When GaAlP2 (P-4m2) (+3.6% biaxial strain in the (110) plane, other dimensions held) is calculated with GGA-PBE (remark: doubtful), the conduction-band effective mass is 0.19 m_e.
In experiments on CdSe (P63mc) at ambient pressure, the volume is 28.05 Å³/atom (diffraction). We ran PET-OMAD-S (machine-learned potential) on wurtzite CdSe (pressure: 2 GPa) and found that its V/N is 27.2 Å3/atom.
When Co₂IrTa (P4/mmm, #123) is calculated with GGA-PBE, the V/N is 13.1 Å3/atom.
We ran GGA-PBEsol on TiVGe2 (P4/mmm) and found that its ρλ along the c-axis is 11.83 10⁻¹⁶ Ω m².